Calculated properties

With PBEsol, we obtain for hexagonal VTiTa₄N₆ (P-6) a calculated bandgap of 0.0 eV. Calculations on tetragonal AlPt₂Ti₃ (P4/mmm) with PBEsol yield an average volume per atom of 15 Å3/atom. With mBEEF, we obtain for CaHfN2 (P4/nmm) (remark: doubtful) a conduction-band effective mass of 0.36 m₀. Calculations on cubic AlYLaMg (F-43m) with MACE-MPA-0 (machine-learned potential) yield a formation energy per atom of -0.3 eV per atom. With PET-MAD-S 1.6 (machine-learned potential), we obtain for Ta5TiN6 (Imm2) an average volume per atom of 11 Å3/atom. Calculations on trigonal Pt₂LaMgP₂ (P-3m1) (lattice parameters set to MgLaNi₂P₂ values) with PBEsol (remark: without LO-TO splitting) yield a highest optical phonon frequency at Γ of 389 1/cm. Calculations on orthorhombic Sr₄SeTeS₂ (Cmmm) with HISS+SOC yield an incompressibility of 46 GPa. Calculations on triclinic GaAlZn₃CdNa₂Te₈ (P1) with PBEsol (remark: without LO-TO splitting) yield a highest optical phonon frequency at Γ of 312 1/cm. Calculations on orthorhombic VMo₂Si₆ (C222) (lattice parameters set to Ti₂VSi₆ values) with r2SCAN yield a resistivity ρ at 300 K of 41 uOhm cm. Calculations on Sr2CuO2Cl (R-3m) with PET-OMAD-S (machine-learned potential) yield an average volume per atom of 21 Å3/atom. Experimentally, Sr2CuO2Cl (P3121) has a volume of 21.34 Å³/atom (diffraction). With HSE06, we obtain for tetragonal Sn₄NiCo (P4/mmm) a DOS within ~0.2 eV of EF of 0.267 states/eV per atom. Calculations on cubic K₆OTe₂ (Fm-3m) with PBEsol yield a lowest optical phonon frequency at Γ (imaginary shown as negative) of 36.02 1/cm, an ε∞ (isotropic average) of 4.301, a long-wavelength index of refraction (isotropic average) of 2.074 and a Δn (ne − no) of 0.000.